TiNbCo$_{4}$ (R-3m, #166) by MACE-MPA-0 (machine-learned potential) -> volume 12.6 Å³ per atom
TiV$_{2}$W$_{3}$N$_{6}$ (Imm2, #44), uniaxially strained by -1.5% along [001] by r2SCAN meta-GGA -> volume 9.5 Å³ per atom
Zn3S2Se (Cc), -2.4% uniaxial strain along [100] by PET-OMat-S (machine-learned potential) -> volume 21.1 Å³ per atom
orthorhombic ZnGeN2 (Pna21) by PBE+D3 -> volume 11.7 Å³ per atom [experimental value: volume = 11.40 Å³/atom (diffraction)]
CdZn$_{4}$Te$_{5}$ (I-4m2, #119) by PET-OMAD-S (machine-learned potential) -> volume 29.2 Å³ per atom
Cd$_{3}$SSe$_{2}$ (P-3m1, #164), at p = 3 GPa by DFT-LDA -> volume 20.4 Å³ per atom
AuCu$_{3}$O$_{8}$ (Amm2, #38), at p = 4 GPa by DFT-LDA -> volume 9.3 Å³ per atom
Li$_{2}$AuIn (F-43m, #216), at p = 5 GPa by r²SCAN+SOC -> volume 15.8 Å³ per atom [experimental value: Li2AuIn (F-43m) at ambient pressure: volume = 16.90 Å³/atom (diffraction)]
B$_{2}$NP (Pmm2, #25), at p = 1.5 GPa by rev-vdW-DF2 -> volume 12.0 Å³ per atom
Cd$_{2}$STe (R3m, #160) by RPBE -> volume 32.4 Å³ per atom
SiH (P-3m1, #164), (0001) plane strained biaxially by -1% by DFT-LDA -> volume 14.7 Å³ per atom [experimental value: unstrained SiH (P-3m1): volume = 17.15 Å³/atom (diffraction)]
Au$_{2}$V$_{3}$S$_{6}$Te (P-62m, #189) by r2SCAN meta-GGA -> volume 17.4 Å³ per atom
NaCuSe (P4/nmm, #129) by PBEsol+D3(BJ) -> volume 17.3 Å³ per atom [experimental value: volume = 19.11 Å³/atom (diffraction)]
As$_{2}$ScB$_{3}$N$_{6}$ (P3m1, #156) by PBE+D3(BJ) -> volume 11.3 Å³ per atom
IrNiGe2 (Pmn21), -0.5% biaxial strain in the (001) plane by PET-OMat-S (machine-learned potential) -> volume 15.0 Å³ per atom
Hf2ZrSe3Te3 (Cm), -1% uniaxial strain along [010] by PBE+D3(BJ) -> volume 26.6 Å³ per atom